Simulation summary

1. InGa3N3As (P3m1), +2.4% uniaxial strain along [0001]: MS2 electronic density of states near the Fermi level (within about 0.2 eV) 0.110 states/eV per atom
2. TiSi3C4 (R3m, no. 160): RPBE volume 11.4 Å³ per atom
3. Hf3ScN4 (Pm-3m): LAK (remark: doubtful: it includes the strain energy of another functional's geometry) formation energy per atom -1.92 eV atom⁻¹
4. ordered Ga1.5Al0.5NP (P3m1, no. 156): PET-OMat-S (machine-learned potential) formation energy per atom -0.31 eV atom⁻¹
5. Sr2ScTaO6 (Amm2, no. 38): PBEsol (remark: doubtful) direction-averaged hole mass m_h (harmonic mean) 1.436 m_e
6. Fe2Co2N (P4/mmm, no. 123), 5 GPa: PBE electronic density of states near the Fermi level (within about 0.2 eV) 0.868 states/eV per atom, maximum atom-resolved spin moment 2.173 μ_B
7. WPI, nanosheet, fixed WPBr cell: HSE06 (remark: doubtful: the step to a band edge, which was taken from another method's bands, may not hold here) computed electronic band gap 0.50 eV
8. MoSiC2 (P3m1, no. 156): r2SCAN formation energy per atom 0.13 eV atom⁻¹
9. Ag2S (Pn-3m, no. 224): HSE06@PBE computed electronic band gap 2.77 eV; vs expt.: Ag2S (P21/c): band gap 1.0 eV (diffuse reflectance spectroscopy)
10. MgZnSnO4 (Imma, no. 74), (001) in-plane biaxial strain of +1%: PBEsol electron effective mass 0.27 m_e
11. ordered Rb0.5K0.5CdF3 (Fm-3m, no. 225): vdW-DF2 G_Hill 23.70 GPa, Young's modulus (Voigt–Reuss–Hill average) 62.53 GPa, C11 109.0 GPa, C12 31.95 GPa, C44 16.94 GPa
12. Ag4FeSbO6 (C2/c, no. 15): PBE+U volume 14.8 Å³ per atom
13. HfTi2V2N5 (R-3m, no. 166), uniaxially strained by -1.6% along [0001]: GFN1-xTB (tight binding) (remark: doubtful: it relaxed to a cell whose proportions differ from the given one's by over 8%) volume 8.5 Å³ per atom
14. WAl2 (Fm-3m), on the lattice of TaAl2: revPBE average Fermi velocity 3.288 10⁵ m/s
15. NdBO3 (Pnma, no. 62), 3 GPa: PBEsol maximum atom-resolved spin moment 2.829 μ_B
16. ordered In0.4Ga0.2Al0.4P (R3m, no. 160): PBEsol frequency of the lowest Γ-point optical mode (negative values denote imaginary frequencies) 42.20 cm⁻¹
17. Pt8In2As (P4/mmm, no. 123): rev-vdW-DF2 (remark: doubtful: it includes the strain energy of another functional's geometry) formation energy per atom -0.29 eV atom⁻¹
18. ScZnInO4 (R3m), +0.5% biaxial strain in the (0001) plane: PBEsol perpendicular strain ε_⊥ along the (0001) normal -0.432 %
19. Ge2BiSb3Te8 (Pm, no. 6), [100], [010] shear strain component = +4.5%: r2SCAN ⟨d_NN⟩ 2.849 angstrom, minimum first-shell distance around Te 2.710 angstrom, largest Te–ligand distance in the first coordination shell 3.887 angstrom
20. ordered Sc0.4In0.2Al0.4N (R-3m, no. 166): PET-MAD-S 1.6 (machine-learned potential) G_Hill 151.6 GPa, Young's modulus (Voigt–Reuss–Hill average) 370.2 GPa, C11 439.0 GPa, C12 130.3 GPa, C13 89.66 GPa, C33 492.1 GPa
21. Hf3ZrO8 (Amm2), -0.75% biaxial strain in the (001) plane: PBE volume 11.2 Å³ per atom
22. LiIrAu (Imma): PET-OMat-S (machine-learned potential) G_Hill 49.14 GPa, Young's modulus (Voigt–Reuss–Hill average) 128.4 GPa
23. SrPbO3 (Imma, no. 74): vdW-DF-cx electron effective mass 0.42 m_e
24. LiOsPb2O6 (Fm-3m, no. 225): r2SCAN computed electronic band gap 0.00 eV